1. rhombohedral Bi2Te3 (space group R-3m): r²SCAN+D3(BJ) lattice constant a 4.393 Å, lattice constant c 31.37 Å, density 7.607 g/cm³, mean distance to the nearest neighbour 3.098 Å, shortest distance from Bi to its first shell of neighbours 3.059 Å, longest distance from Bi to its first shell of neighbours 3.255 Å [experiment: a = 4.39, c = 30.6 Å (tellurobismuthite), density 7.862 g/cm³ (tellurobismuthite, Bi2Te2S type, 298 K, X-ray diffraction)]
2. Ga2Se5 (space group No. 12): rMGGAC hole mass (harmonic mean over directions) 0.469 m_e
3. TiRh2Ga (space group No. 123): DFT (PBEsol) elastic Debye temperature 389.4 K
4. rutile tin dioxide (space group No. 136), biaxially strained by +1.5% in the (100) plane: hybrid DFT (HSE06) calculated smallest direct gap 2.744 eV, energy relative to the unstrained cell 5.036 meV/atom, mean in-plane stress, positive in tension 4.449 GPa [experiment: unstrained SnO2 (P42/mnm): band gap 3.6 eV (bulk)]
5. CsBa2O6At (space group No. 148): BEEF-vdW calculated band gap 1.18 eV
6. Sc2CuIn (space group No. 123): DFT (PBEsol) resistivity times mean free path, ρλ (mean over directions) 13.37 10⁻¹⁶ Ω m², resistivity times mean free path, ρλ (in the basal plane) 12.34 10⁻¹⁶ Ω m², resistivity times mean free path, ρλ (along c) 16.05 10⁻¹⁶ Ω m², Poisson's ratio (Hill average) 0.286, longitudinal speed of sound in a polycrystal 4.933 km/s, transverse speed of sound in a polycrystal 2.700 km/s
7. Na2Mg2PAs (space group No. 99): PET-OMAD-S (machine-learned potential) lowest optical phonon at the zone centre (negative if imaginary) 81.55 cm⁻¹
8. InAl5 (space group No. 123): hybrid DFT (HSE06) volume 18.1 Å³ per atom
9. Mg3Hf2ZrO9 (space group Cmmm): SevenNet-l3i5 (machine-learned potential) volume 13.9 Å³ per atom
10. Na4Au2PSb (space group No. 38): DFT (LDA) volume 22.0 Å³ per atom
11. α-zinc diphosphide (space group No. 96), -0.75% [001] uniaxial strain: hybrid DFT (HSE06) calculated band gap 2.17 eV [experiment: unstrained ZnP2 (P41212): band gap 2.21 eV (optical spectra)]
12. SiO2 (space group I-42d), +3% uniaxial strain along [110]: DFT (r2SCAN) mean transverse strain 0.036 %
13. RuCoGa2 (space group No. 12): SOGGA11 density of states within about 0.4 eV of the Fermi level 0.784 states/eV per atom
14. BSF (space group No. 156): rev-vdW-DF2 (remark: without LO-TO splitting) highest zone-center phonon frequency 1186 cm⁻¹
15. CaLa2TiO6 (space group No. 146): EV93 mean electronic relative permittivity 4.901, long-wavelength refractive index (mean over directions) 2.214, birefringence (extraordinary less ordinary index) -0.084
16. antiperovskite Ce3InN: PBEsol+SOC net magnetic moment 0.36 μB per atom
17. BeHgS2 (space group R3m): ωB97X calculated band gap 6.45 eV
18. TiS (space group P63/mmc), -3.6% uniaxial strain along [1-100], other dimensions held: vdW-DF2 density of states within about 0.2 eV of the Fermi level 0.712 states/eV per atom, mean Fermi velocity 2.424 10⁵ m/s, energy relative to the unstrained cell 10.77 meV/atom, uniaxial stress, positive in tension -6.206 GPa
19. Cu2Al3 (space group No. 164), same cell size and shape as Pt2Al3: HSE12s density of states within about 0.2 eV of the Fermi level 0.256 states/eV per atom
20. Cu2CaGeTe4 (space group No. 121), -2.4% biaxial strain parallel to (100), zero out-of-plane strain: PET-OMat-S+D3(BJ) (machine-learned potential) lowest optical phonon at the zone centre (negative if imaginary) -32.97 cm⁻¹
21. Li2TlGaS4 (space group I-4): PET-OMAD-S+D3(BJ) (machine-learned potential) volume 20.5 Å³ per atom
22. Ba2AuP (space group No. 225): LC-ωPBE calculated band gap 4.84 eV
23. BaSrIn (space group No. 216): HISS calculated band gap 0.00 eV
24. ZrCr2SiC4 (space group No. 156), same cell size and shape as TiCr2SiC4: hybrid DFT (HSE06) lowest optical phonon at the zone centre (negative if imaginary) 80.10 cm⁻¹